DFT results

When Ti3Cu (P4/mmm) is measured, the volume is 15.53 Å³/atom (diffraction). GGA-PBEsol predicts that Ti3Cu (No. 123) has a volume of 15.2 Å³/atom.